Computed values

Calculations on V3SiC (001) [No. 62] (slab thickness = 5.6 Å) with GGA-PBEsol yield an electronic DOS in a window of about ±0.2 eV centered on the Fermi energy of 1.079 states/eV per atom. With GGA-PBEsol, we obtain for a Zr atom occupying a Ca lattice site in Ca2PtAu [No. 225] (1 of 16 replaced) a ΔE_sub of -0.05 eV. With GGA-PBEsol, we obtain for SnGe2SiTe8 [No. 81] a lattice parameter a of 6.036 Å, a c lattice constant of 10.93 Å, a density ρ of 5.476 g/cc, a mean NN distance of 2.581 Å and an avg. distance from Te to its 2 NNs of 2.626 Å. With r²SCAN, we obtain for SnTe5 [No. 10] an average volume per atom of 33.1 A^3/atom. With HSE, we obtain for In8P4As3Sb [No. 156] a theoretical E_gap (HOMO-LUMO) of 0.054 eV. In experiments on CoPd (alloy, Fm-3m), the ordered moment is 2 μB (for Co, neutron diffuse scattering). With r²SCAN, we obtain for CoPd [R-3m] an electronic DOS in a window of about ±0.2 eV centered on the Fermi energy of 0.869 states/eV per atom, a mean Fermi velocity ⟨v_F⟩ of 3.765 10⁵ m/s, a spin polarisation near the Fermi level of -64.54 % and a maximum spin magnetic moment on a single atom of 1.994 μB. Calculations on Sc3GaN4 (010) [No. 12] (slab thickness = 7.8 Å) with HSE yield a mean NN distance of 2.055 Å, a slab thickness between the outermost nuclei of 6.181 Å and a shortest nearest-neighbor distance of 1.926 Å. With r²SCAN, we obtain for Sr10TeSSe8 [No. 65] an average volume per atom of 31.3 A^3/atom. With LDA, we obtain for the (11-20) surface of Al5As2Sb3 [R3m] (4.2 Å film) an EA of 3.85 eV. Calculations on a neutral Ru vacancy in MoRu4Al3 [P4/mmm] (32-atom cell) with r²SCAN yield an electronic DOS in a window of about ±0.4 eV centered on the Fermi energy of 0.400 states/eV per atom. With LDA, we obtain for a two-dimensional (2D) nanosheet of WMoS4 [No. 7] (1 ML) an EA of 4.25 eV. Calculations on a Pt atom occupying a Nb lattice site in A15 Nb3Si (1 of 24 replaced) with r²SCAN yield a ΔE_sub of -1.30 eV. Calculations on a slab cut parallel to the (110) plane of YAuCuIn (around 10 Å in thickness) with LDA yield a WF of 3.64 eV. With GGA-PBEsol, we obtain for the (001) surface of Fe5Co6Ga [Immm] (17.9 Å film) a mean NN distance of 2.397 Å, a slab thickness between the outermost nuclei of 15.98 Å and a shortest nearest-neighbor distance of 2.325 Å. Calculations on WRuB4 (11-20) [No. 187] (slab thickness = 4.4 Å) with r²SCAN yield a mean NN distance of 1.869 Å, a slab thickness between the outermost nuclei of 2.719 Å and a shortest nearest-neighbor distance of 1.694 Å. Calculations on Au5InGe [No. 123] with r2SCAN+SOC yield an electronic DOS in a window of about ±0.4 eV centered on the Fermi energy of 0.314 states/eV per atom. Calculations on Rb2Na2Mg3CdBi4 [No. 42] with r²SCAN yield an average volume per atom of 34.0 A^3/atom. Calculations on Co4Ga3Al (110) [No. 123] (slab thickness = 4.0 Å) with GGA-PBEsol yield a γ_surf of 2.03 J m⁻². Calculations on BaSr (10-10) [No. 164] (slab thickness = 7.4 Å) with HSE yield a WF of 2.34 eV. Calculations on the (110) surface of MgAgCl3 [P21/m] (13.1 Å film) with HISS yield an EA of 3.34 eV. Calculations on Hf substituting for Nb (site 1 of 2) in NbIr [Pmma] (1 in 12) with TM (remark: doubtful: it includes the strain energy of another functional's geometry) yield a ΔE_sub of -0.37 eV. Calculations on La5TlSe3S [Cm] with PET-MAD-S 1.6 (machine-learned potential) yield a polycrystalline transverse sound velocity of 2.163 km/s and a Debye temperature from elastic constants of 234.4 K. With GGA-PBEsol, we obtain for a Ga atom occupying an Al lattice site in Hf2PtAl2 [No. 127] (1 of 16 replaced) a ΔE_sub of -0.17 eV. With r²SCAN, we obtain for a neutral Ra-site vacancy in NaRaIrH6 [No. 216] (supercell of 36 atoms) a total spin moment m_s of the cell of 2 μB and a maximum spin magnetic moment on a single atom of 0.203 μB.